First-principles data

compound & space group & case & functional & remark & result & lab value \\
\hline
HfRh$_{4}$Zn$_{2}$Si & #123 & Ge$_\text{Si}$, 1/4 substitution & r²SCAN+D3(BJ) & - & DOS within ~0.4 eV of E$_{F}$ 0.231 states/eV per atom & - \\
Ca$_{2}$Pt$_{2}$In$_{3}$Sn & #8 & Zr$_\text{Ca}$ (next to 8 In, 3 Pt and 2 Sn), 1/8 substitution & PET-OMAD-S (machine-learned potential) & - & energy of substitution 1.03 eV & - \\
Ba$_{8}$Bi$_{5}$Te & #82 & neutral C$_\text{i}$, 28-atom host supercell & SG4 & doubtful: the average over energy may be far from the value at the Fermi level itself, and can even change the other way & DOS within ~0.4 eV of E$_{F}$ 0.393 states/eV per atom & - \\
RbMoBr$_{6}$ & #166 & - & DFT-LDA & - & magnetic moment per atom 0.12 Bohr magnetons per atom & - \\
TiNiCu$_{2}$ & #129 & (001) facet, 10.4-Å-thick slab & DFT-LDA & - & DOS within ~0.2 eV of E$_{F}$ 0.695 states/eV per atom & - \\
SmScO$_{3}$ & #62 & - & DFT (PBEsol) & - & mean atomic volume 12.4 A^3/atom & volume 12.70 Å³/atom (diffraction) \\
Fe & #166 & - & AM05 & - & DOS within ~0.2 eV of E$_{F}$ 1.251 states/eV per atom; average v$_{F}$ 3.142 10⁵ m/s & - \\
Cs2CuAuCl2Br4 & I4/mmm & (100) surface, 14.9 Å film & SCAN+rVV10 & - & calculated electronic band gap 1.06 eV & - \\